Calculated properties

When Ni (Fm-3m) is measured, the ordered moment is 0.62 μB (for Ni, neutron scattering) and the saturation magnetisation is 0.641 T (fcc, 0 K, bulk). When cubic nickel (Ni) (Fm-3m, #225) is calculated with r2SCAN+rVV10, the largest atomic magnetic moment is 0.81 μB, the volume magnetization μ0M is 0.83 T, the abs(P(EF)) is 76 % and the E(lowest non-FM order) − E(FM) is 92 meV per magnetic atom.
When triclinic V4Mo2O13 (P1, #1) is calculated with r2SCAN+U (remark: the magnetic order is undecided), the largest atomic magnetic moment is 1.42 μB, the volume magnetization μ0M is 0.30 T and the E(lowest non-FM order) − E(FM) is 1 meV per magnetic atom.
We ran r2SCAN on tetragonal NpRh2Cu (P4/mmm, #123) and found that its largest atomic magnetic moment is 2.73 μB, its volume magnetization μ0M is 0.00 T, its abs(P(EF)) is 0.00 % and its E(lowest non-FM order) − E(FM) is -39 meV per magnetic atom.
When tetragonal La2Mn3ZnGe4 (P-4m2, #115) is calculated with r2SCAN, the largest atomic magnetic moment is 3.72 μB, the volume magnetization μ0M is 0.00 T, the abs(P(EF)) is 0.00 % and the E(lowest non-FM order) − E(FM) is -71 meV per magnetic atom.
When triclinic Ga8RuTa7F48 (P1, #1) is calculated with r2SCAN (remark: the magnetic order is undecided), the largest atomic magnetic moment is 1.58 μB, the volume magnetization μ0M is 0.03 T and the E(lowest non-FM order) − E(FM) is 0.0 meV per magnetic atom.
We ran r2SCAN on Ti6GaSb (Pm-3) and found that its largest atomic magnetic moment is 0.67 μB, its volume magnetization μ0M is 0.00 T, its abs(P(EF)) is 0.00 % and its E(lowest non-FM order) − E(FM) is -7 meV per magnetic atom.
We ran r2SCAN+U on monoclinic CaV4O6 (P2_1/m, #11) and found that its largest atomic magnetic moment is 1.77 μB, its volume magnetization μ0M is 0.00 T and its E(lowest non-FM order) − E(FM) is -138 meV per magnetic atom.
When TaMo2O6 (P42nm) is calculated with r2SCAN+U+rVV10, the largest atomic magnetic moment is 1.68 μB and the volume magnetization μ0M is 0.00 T.
We ran r2SCAN on orthorhombic La3Pt2Cu (Pnma, #62) (remark: the magnetic order is undecided) and found that its largest atomic magnetic moment is 0.03 μB, its volume magnetization μ0M is 0.02 T and its abs(P(EF)) is 10 %.
We ran r2SCAN+U on santarosaite (copper(II) metaborate) (remark: the magnetic order is undecided) and found that its largest atomic magnetic moment is 0.73 μB, its volume magnetization μ0M is 0.13 T and its E(lowest non-FM order) − E(FM) is -3 meV per magnetic atom.
We ran r2SCAN on trigonal Ni2V4O9 (P-3c1, #165) and found that its largest atomic magnetic moment is 1.52 μB, its volume magnetization μ0M is 0.16 T and its E(lowest non-FM order) − E(FM) is -83 meV per magnetic atom.
When orthorhombic GdIrCu (Imma, #74) is calculated with r2SCAN (remark: the magnetic order is undecided), the largest atomic magnetic moment is 7.10 μB, the volume magnetization μ0M is 1.62 T, the abs(P(EF)) is 20 % and the E(lowest non-FM order) − E(FM) is 2 meV per magnetic atom.
We ran r2SCAN+rVV10 on La4Bi3 (I-43d) and found that its largest atomic magnetic moment is 0.28 μB, its volume magnetization μ0M is 0.13 T, its abs(P(EF)) is 13 % and its E(lowest non-FM order) − E(FM) is 11 meV per magnetic atom.
When hexagonal Zr36CrGe17N18 (P-6m2, #187) is calculated with r2SCAN (remark: the magnetic order is undecided), the largest atomic magnetic moment is 3.62 μB, the volume magnetization μ0M is 0.04 T, the abs(P(EF)) is 7 % and the E(lowest non-FM order) − E(FM) is 1 meV per magnetic atom.
When orthorhombic Mn3Os13 (Amm2, #38) is calculated with r2SCAN, the largest atomic magnetic moment is 3.23 μB, the volume magnetization μ0M is 0.10 T, the abs(P(EF)) is 9 % and the E(lowest non-FM order) − E(FM) is -138 meV per magnetic atom.
When tetragonal Bi2NiO6 (P4_2/mnm, #136) is calculated with r2SCAN, the largest atomic magnetic moment is 1.59 μB, the volume magnetization μ0M is 0.00 T and the E(lowest non-FM order) − E(FM) is -17 meV per magnetic atom.
We ran r2SCAN on tetragonal ZrVAl (I4/mmm, #139) and found that its largest atomic magnetic moment is 1.51 μB, its volume magnetization μ0M is 0.00 T, its abs(P(EF)) is 0.00 % and its E(lowest non-FM order) − E(FM) is -70 meV per magnetic atom.
When tetragonal Mg16Co15PdGe16 (I-42m, #121) is calculated with r2SCAN (remark: the magnetic order is undecided), the largest atomic magnetic moment is 0.78 μB, the volume magnetization μ0M is 0.03 T and the abs(P(EF)) is 3 %.
We ran r2SCAN on tetragonal HfTi4Bi4 (I4/m, #87) and found that its largest atomic magnetic moment is 0.88 μB, its volume magnetization μ0M is 0.24 T, its abs(P(EF)) is 38 % and its E(lowest non-FM order) − E(FM) is 7 meV per magnetic atom.
When orthorhombic Mn6AlGe (Cmmm, #65) is calculated with r2SCAN, the largest atomic magnetic moment is 3.62 μB, the volume magnetization μ0M is 0.35 T, the abs(P(EF)) is 76 % and the E(lowest non-FM order) − E(FM) is -158 meV per magnetic atom.
We ran r2SCAN on triclinic Lu17Al6MoO36 (P1, #1) (remark: the magnetic order is undecided) and found that its largest atomic magnetic moment is 1.69 μB, its volume magnetization μ0M is 0.05 T and its E(lowest non-FM order) − E(FM) is 0.0 meV per magnetic atom.
Experimentally, BaFe2O4 (Cmc21) has an ordered moment of 3.74 μB (gamma, stuffed tridymite, orthorhombic Cmc2_1, for Fe, 300 K, neutron powder diffraction). We ran HSE06 on orthorhombic barium monoferrite (BaFe2O4) (Cmc2_1, #36) and found that its largest atomic magnetic moment is 3.70 μB, its volume magnetization μ0M is 0.00 T and its E(lowest non-FM order) − E(FM) is -307 meV per magnetic atom.
We ran r2SCAN+rVV10 on tetragonal EuZn2Sn2 (P4/nmm, #129) (remark: the magnetic order is undecided) and found that its largest atomic magnetic moment is 6.91 μB, its volume magnetization μ0M is 0.00 T, its abs(P(EF)) is 0.00 % and its E(lowest non-FM order) − E(FM) is -2 meV per magnetic atom.
When triclinic Sr8Zr7WO24 (P-1, #2) is calculated with r2SCAN0, the largest atomic magnetic moment is 0.89 μB, the volume magnetization μ0M is 0.00 T and the E(lowest non-FM order) − E(FM) is -4 meV per magnetic atom.
When TaAl15Sb12As4 (R3m) is calculated with r2SCAN+rVV10, the largest atomic magnetic moment is 1.00 μB, the volume magnetization μ0M is 0.00 T and the E(lowest non-FM order) − E(FM) is -1 meV per magnetic atom.
When monoclinic VIr2Al8 (C2/m, #12) is calculated with r2SCAN, the largest atomic magnetic moment is 1.14 μB, the volume magnetization μ0M is 0.00 T, the abs(P(EF)) is 0.00 % and the E(lowest non-FM order) − E(FM) is -28.8 meV per magnetic atom.
We ran r2SCAN on monoclinic Ba3TcO6 (C2/m, #12) (remark: the magnetic order is undecided) and found that its largest atomic magnetic moment is 0.51 μB, its volume magnetization μ0M is 0.00 T and its E(lowest non-FM order) − E(FM) is -5 meV per magnetic atom.
Experiment gives FeTiO3 (R-3) an ordered moment of 4 μB (for Fe, approximate, neutron diffraction). We ran HSE06 on FeTiO3 (R3c) (remark: the magnetic order is undecided) and found that its largest atomic magnetic moment is 3.41 μB, its volume magnetization μ0M is 0.00 T and its E(lowest non-FM order) − E(FM) is -51 meV per magnetic atom.
We ran r2SCAN+U on Fe2WO6 (P42/mnm) and found that its largest atomic magnetic moment is 3.99 μB, its volume magnetization μ0M is 0.00 T and its E(lowest non-FM order) − E(FM) is -96 meV per magnetic atom.
We ran HSEsol on triclinic MnCu3Si8P12 (P1, #1) (remark: the magnetic order is undecided) and found that its largest atomic magnetic moment is 4.07 μB, its volume magnetization μ0M is 0.13 T and its E(lowest non-FM order) − E(FM) is 2 meV per magnetic atom.
In experiments on CsMnAs (P4/nmm), the ordered moment is 4.07 μB (powder, for Mn, 10 K, neutron diffraction). We ran r2SCAN+rVV10 on tetragonal CsMnAs (P4/nmm, #129) and found that its largest atomic magnetic moment is 4.08 μB, its volume magnetization μ0M is 0.00 T and its E(lowest non-FM order) − E(FM) is -340 meV per magnetic atom.
When monoclinic Cu8Ga7VO16 (C2/m, #12) is calculated with r2SCANh (remark: the magnetic order is undecided), the largest atomic magnetic moment is 1.56 μB, the volume magnetization μ0M is 0.07 T and the E(lowest non-FM order) − E(FM) is 0.0 meV per magnetic atom.